First-principles data

[DFT (r2SCAN)] triclinic Bi₇Ta₃O₁₈ in P1, #1: volume = 14.7 Å³ per atom [experiment: volume = 14.47 Å³/atom (293 K, diffraction)]